Calculated properties

Calculations on ZnTl$_{2}$Se$_{4}$ (zinc thallium selenide) (I$\bar{4}$2m, #121) with MGGAC yield a theoretical band gap of 0.94 eV.
With GLLB-SC, we obtain for Hf1 S4 Si1 (I4$_{1}$/amd, #141) a theoretical band gap of 3.15 eV.
When unstrained Ni3In (P63/mmc) is measured, the band gap is 0 eV (a metal, no gap). With HISS, we obtain for D019 Ni$_{3}$In (+3% biaxial strain in the (11-20) plane) (remark: doubtful: the cell isn't fully relaxed) a theoretical band gap of 0.00 eV.
Calculations on the V-Al compound V$_{5}$Al (Cmmm, #65) (at 10 GPa) with DFT-HSE06 yield a theoretical band gap of 0.00 eV.
Experimentally, unstrained YGe (Cmcm) has a band gap of 0 eV (metallic, no gap). Calculations on CrB-type YGe (Cmcm, #63) (+1.2% shear strain between [010] and [100]) with DFT-PBEsol yield a theoretical band gap of 0.00 eV.
Calculations on Ga2 S2 Se1 (Cc, #9) with DFT-r2SCAN yield a theoretical band gap of 2.22 eV.
With SCAN+rVV10, we obtain for copper germanide (Cu$_{3}$Ge) (Pm$\bar{3}$m, #221) a theoretical band gap of 0.00 eV.
With DFT-PBEsol, we obtain for the Nb-Ru-Al compound Nb$_{2}$RuAl$_{3}$ (P6$_{3}$/mmc, #194) a theoretical band gap of 0.00 eV.